| Crystal | Symmetry | Case | Method | Remark | Maximum zone-center phonon frequency (no LO-TO splitting) [cm-1] | measured |
|---|---|---|---|---|---|---|
| Ti3Pt2PdZn2Al | Amm2 | - | DFT-PBEsol | without LO-TO splitting | 345 | - |
| CaMgSe2 | Cmcm | - | PET-OMAD-S+D3(BJ) (machine-learned potential) | without LO-TO splitting | 320 | - |
| BaN2 | C2/c | - | DFT-r2SCAN | without LO-TO splitting | 1610 | - |
| YRuCu | Imma | (001)-plane biaxial strain: +1% | PET-OMat-S (machine-learned potential) | without LO-TO splitting | 241 | - |
| Cu2Al2SO3 | Cm | - | DFT-r2SCAN | without LO-TO splitting | 662 | - |
| CaGa2S3Se | P1 | - | DFT-HSE06 | without LO-TO splitting | 377 | - |
| TaTiCN | Pmn21 | - | MACE-MPA-0 (machine-learned potential) | without LO-TO splitting | 702 | - |
| Ag3VTe4 | P-43m | (110)-plane biaxial strain: -2% | HISS | without LO-TO splitting | 280 | - |
| Bi4O7 | P-1 | (001)-plane biaxial strain: -2% | DFT-r2SCAN | without LO-TO splitting | 656 | - |
| Al2O3 | Cmc21 | +2% biaxial strain in the (001) plane | DFT-PBEsol | without LO-TO splitting | 1006 | unstrained Al2O3 (corundum, R-3c): highest zone-centre phonon = 751 cm⁻¹ (ceramic, Raman backscattering) |
| ordered In0.25Ga0.75Sb | P3m1 | - | DFT-PBEsol | without LO-TO splitting | 210 | - |
| Sn2Ge4SiC | Fmm2 | - | DFT-PBEsol | without LO-TO splitting | 548 | - |
| AuIn | Pm-3m | - | optB88-vdW | without LO-TO splitting | 71 | - |
| AlB3P2Bi2 | Cmm2 | - | PET-OMat-S (machine-learned potential) | without LO-TO splitting | 681 | - |
| Sn3Si2Ge | Imm2 | - | DFT (LDA) | without LO-TO splitting | 388 | - |
| LaYCu2S4 | P-3m1 | +0.75% biaxial strain in the (11-20) plane | DFT-PBEsol | without LO-TO splitting | 434 | - |
| GaSbAs2 | R-3m | on the lattice of GaAlAs2 | DFT-r2SCAN | without LO-TO splitting | 214 | - |
| MgCd2Zn4O7 | Cm | - | DFT-PBEsol | without LO-TO splitting | 528 | - |
| SrGa2Se2Te2 | Cccm | - | PET-OMAD-S (machine-learned potential) | without LO-TO splitting | 255 | - |
| GaB2NAs2 | P3m1 | 1.5 GPa | DFT-r2SCAN | without LO-TO splitting | 909 | - |
| ZrZnCuIn | F-43m | - | DFT-PBEsol | without LO-TO splitting | 189 | - |
| Pt2Pd3 | I4/mmm | (110)-plane biaxial strain: +0.5% | SevenNet-l3i5 (machine-learned potential) | without LO-TO splitting | 169 | - |
| SnTi2CGe2 | I-4m2 | with the lattice vectors of SnSi2CGe2 | DFT-PBEsol | without LO-TO splitting | 688 | - |
| V3S2 | I4/mmm | 3 GPa | r2SCAN+D3(BJ) | without LO-TO splitting | 421 | - |